Calculated properties

Compound, Space group, Case, Functional, DFT-RPBE band gap energy E_g [eV], experiment
ScRu4B4, I4_1/acd, compare: mixture, RPBE, 0.00, "band gap = 0 eV (a metal, no gap)"
Sr3PO4N, Fmm2, compare: mixture, RPBE, 3.69, -